Computed values

Calculations on Si2GeO6 in C222 (uniaxial strain ε = +2.4% along [100]) with rigid-ion Morse (force field) yield a cell volume per atom of 15 Å3/atom.
Calculations on ordered HfW0.5Mo0.5N2 in C2/m with PBEsol yield a cell volume per atom of 11 Å3/atom.
With rSCAN, we obtain for wurtzite aluminum phosphide (under 8 GPa pressure) a cell volume per atom of 19 Å3/atom.
Experimentally, Sb2Te3 (R-3m) at ambient pressure has a volume of 31.24 Å³/atom (diffraction). With PBE+D3(BJ), we obtain for beta-antimony telluride (under 2 GPa pressure) a cell volume per atom of 29 Å3/atom.
Calculations on KGdCr2O6 in P4/mmm (ε_biax = -4.5% in the (001) plane) with PBE yield a cell volume per atom of 11 Å3/atom.
Calculations on PtCu3Sn4 in P2/m (ε_biax = -1% in the (010) plane) with PET-OMat-S (machine-learned potential) yield a cell volume per atom of 20 Å3/atom.
Experiment gives CuMnO2 (C2/m) at ambient pressure a volume of 11.38 Å³/atom (diffraction). Calculations on CuMnO2 in P-1 (under 4.5 GPa pressure) with PBE yield a cell volume per atom of 11 Å3/atom.
When unstrained InSb (F-43m) is measured, the volume is 34.12 Å³/atom (diffraction). Calculations on zinc-blende indium antimonide (ε_biax = -2% in the (111) plane) with PET-OMat-S (machine-learned potential) yield a cell volume per atom of 36 Å3/atom.
Calculations on Nb2CAl MAX phase in P63/mmc with r²SCAN+SOC yield a cell volume per atom of 15 Å3/atom.
Calculations on ordered W0.5Mo0.5SeTe in P3m1 (ε_biax = -1.5% in the (0001) plane) with rev-vdW-DF2 yield a cell volume per atom of 22 Å3/atom.
Experimentally, Zr3Sn (Pm-3n) has a volume of 22.31 Å³/atom (diffraction). With r2SCAN, we obtain for A15 Zr3Sn in Pm-3n a cell volume per atom of 22 Å3/atom.
Calculations on W7Co in Im-3m with PET-OMat-S (machine-learned potential) yield a cell volume per atom of 16 Å3/atom.
Calculations on ordered CdSe0.5Te0.5 in P4/nmm (initialized as orthorhombic Pmn2_1) with r²SCAN+rVV10 yield a cell volume per atom of 25 Å3/atom.
With PET-OMAD-S (machine-learned potential), we obtain for ordered Cd0.4Zn0.6S0.8Se0.2 in R3m a cell volume per atom of 22 Å3/atom.
Calculations on ScAlTe2H2 in Pmm2 with SevenNet-l3i5 (machine-learned potential) yield a cell volume per atom of 19 Å3/atom.
Calculations on CsFeTe2O6 in P63mc with PBE+U yield a cell volume per atom of 19 Å3/atom.
With PBEsol+U, we obtain for SrTi3O6 in P4/mmm a cell volume per atom of 12 Å3/atom.
Calculations on manganese(II) chloride (MnCl2) in C2/m with rev-vdW-DF2 yield a cell volume per atom of 22 Å3/atom.
Calculations on HfPdGe2Si2 in C2 (under 5 GPa pressure) with LDA yield a cell volume per atom of 15 Å3/atom.
With r2SCAN, we obtain for PbSrTa2O6 in P4/mmm a cell volume per atom of 13 Å3/atom.
Calculations on Bi2In4SeTe8 in Cm with PBE+D3(BJ) yield a cell volume per atom of 31 Å3/atom.
Calculations on ordered HfS0.25Se1.75 in P3m1 (ε_biax = -1% in the (0001) plane) with optB88-vdW yield a cell volume per atom of 25 Å3/atom.
With PET-MAD-S 1.6 (machine-learned potential), we obtain for ZrMoN2 in R-3m a cell volume per atom of 11 Å3/atom.
Calculations on GeSi3 in Pmm2 (at 1 GPa) with PBEsol yield a cell volume per atom of 21 Å3/atom.
With PBEsol, we obtain for PbCaTi2O6 in P4/mmm (under 8 GPa pressure) a cell volume per atom of 11 Å3/atom.
Calculations on ScIn4GaN6 in P3m1 (ε_biax = +1% in the (0001) plane) with LDA yield a cell volume per atom of 14 Å3/atom.
Measurements on unstrained SiO2 (P3121) find a volume of 12.62 Å³/atom (diffraction). With PET-MAD-S 1.6 (machine-learned potential), we obtain for silica (SiO2) in Ima2 (uniaxial strain ε = -0.75% along [100]) a cell volume per atom of 18 Å3/atom.
As measured, AlSb (F-43m) has a volume of 28.86 Å³/atom (diffraction). Calculations on aluminum antimonide (AlSb) in F-43m with PBEsol yield a cell volume per atom of 30 Å3/atom.
In the lab, Mo (Im-3m) shows a volume of 15.57 Å³/atom (diffraction). Calculations on body-centered cubic molybdenum with PW91 yield a cell volume per atom of 16 Å3/atom.
Calculations on HfZr2Ni3Al3 in Amm2 (ε_biax = +4.5% in the (001) plane) with PBE yield a cell volume per atom of 17 Å3/atom.
Calculations on MgZnCu in Imma (uniaxial strain ε = +3.6% along [100]) with SevenNet-l3i5 (machine-learned potential) yield a cell volume per atom of 16 Å3/atom.
With MACE-MPA-0 (machine-learned potential), we obtain for ordered Ge1.5Si1.5N4 in Pm (under 2 GPa pressure) a cell volume per atom of 11 Å3/atom.